## SnPbCsCl5 (space group Fmmm)
DFT (PBE) results
atomic volume: 32.6 A^3/atom

## In3AlPAs3 (space group R3m), +0.75% biaxial strain in the (0001) plane
PET-OMat-S+D3(BJ) (machine-learned potential) results
atomic volume: 26.6 A^3/atom

## AlGaIn2P4 (space group P-4m2), (001) biaxial strain, ε = +1%
r2SCAN meta-GGA results
atomic volume: 23.1 A^3/atom

## TiSiO4 (titanium orthosilicate) (space group Fmmm), at 6 GPa
SevenNet-l3i5+D3(BJ) (machine-learned potential) results
atomic volume: 20.1 A^3/atom

## AlMgSe2I (space group P2/m)
DFT (PBEsol) results
atomic volume: 27.0 A^3/atom

## IrPd3Si4 (space group Pm)
DFT (PBEsol) results
atomic volume: 14.4 A^3/atom

## TaSiC2 (space group P3m1), -1.2% biaxial strain in the (0001) plane
PET-OMat-S (machine-learned potential) results
atomic volume: 12.2 A^3/atom

## Mo4Hf8CN3 (space group P-3m1)
DFT (PBEsol) results
atomic volume: 15.2 A^3/atom

## Mn3ZnO7 (space group R-3), (0001) biaxial strain, ε = +2%
DFT (PBEsol) results
atomic volume: 10.8 A^3/atom

## TiVSi4 (space group F222), +2% biaxial strain in the (100) plane
DFT (PBEsol) results
atomic volume: 13.6 A^3/atom

## Mn5Si3 (space group P6_3/mcm)
DFT (PBEsol) results
atomic volume: 11.0 A^3/atom
experiment: volume 12.44 Å³/atom (diffraction)

## SnSSe (space group P3m1), P3m1-ordered, unlike-pair fraction 20%
PBE+D3(BJ) results
atomic volume: 23.9 A^3/atom

## Ni2In3 (space group P-3m1)
PET-OMat-S (machine-learned potential) results
atomic volume: 18.2 A^3/atom
experiment: volume 17.65 Å³/atom (diffraction)

## CdI2-type magnesium bromide, (0001) biaxial strain, ε = +0.5%
PET-OMat-S+D3(BJ) (machine-learned potential) results
atomic volume: 26.5 A^3/atom

## SiP2O7 (silicon pyrophosphate) (space group P6_3/m)
r2SCAN meta-GGA results
atomic volume: 11.6 A^3/atom
experiment: SiP2O7 (P21/c): volume 10.88 Å³/atom (diffraction)

## θ-aluminum oxide, (001) biaxial strain, ε = -3%
DFT (PBEsol) results
atomic volume: 9.1 A^3/atom
experiment: unstrained Al2O3 (C2/m): volume 9.37 Å³/atom (diffraction)

## AlGa5P4As2 (space group P3m1), -1.6% uniaxial strain parallel to [11-20]
GFN1-xTB (tight binding) results
atomic volume: 23.7 A^3/atom

## orthorhombic TiLa2O5, (010) biaxial strain, ε = -2%
SevenNet-0 (machine-learned potential) results
atomic volume: 15.4 A^3/atom
experiment: unstrained TiLa2O5 (Pnma): volume 15.47 Å³/atom (diffraction)

## PbFe4Si3 (space group R3)
MACE-MPA-0 (machine-learned potential) results
atomic volume: 13.2 A^3/atom

## Rh6ScC2S2 (space group Pm)
DFT (PBE) results
atomic volume: 13.8 A^3/atom

## Sn2CGe (space group Pmm2)
PBEsol+D3 results
atomic volume: 20.8 A^3/atom

## InTiCN (space group P4/mmm)
AM05 results
atomic volume: 11.5 A^3/atom

## AlGa3P4 (space group Amm2), (001) biaxial strain, ε = +2%
GFN1-xTB (tight binding) results
atomic volume: 22.6 A^3/atom

## chromite (FeCr2O4), (001) biaxial strain, ε = +1%
DFT (PBEsol) results
atomic volume: 10.2 A^3/atom
experiment: unstrained FeCr2O4 (Fd-3m): volume 10.50 Å³/atom (diffraction)

## In8Te3Se3S2 (space group P3m1), +1.2% uniaxial strain parallel to [1-100]
optB88-vdW results
atomic volume: 33.1 A^3/atom

## Ti2NbHfO8 (space group P422), (100) biaxial strain, ε = -0.8%
DFT (PBEsol) results
remark: doubtful: the cells may differ in a second way, such as a distortion that only some of them made, so their differences needn't come from the stated change
atomic volume: 10.0 A^3/atom

## purple plague (AuAl2) (space group Fm-3m)
WC results
atomic volume: 18.4 A^3/atom
experiment: volume 18.00 Å³/atom (diffraction)

## NiSi (nickel monosilicide) (space group Pmmn), +3.6% uniaxial strain parallel to [010]
PET-OMat-S (machine-learned potential) results
atomic volume: 11.6 A^3/atom
experiment: unstrained NiSi (Pnma): volume 12.09 Å³/atom (diffraction)

## NbAgLi2O4 (space group P-6m2)
PET-MAD-S 1.6 (machine-learned potential) results
atomic volume: 13.0 A^3/atom

## PbB2GeO6 (space group R-3)
DFT (PBE) results
atomic volume: 11.4 A^3/atom

## B4PN3 (space group P-43m)
revPBE+D3(BJ) results
atomic volume: 7.1 A^3/atom

## YGe2TaO6 (space group Fm-3m)
MACE-MPA-0 (machine-learned potential) results
atomic volume: 14.5 A^3/atom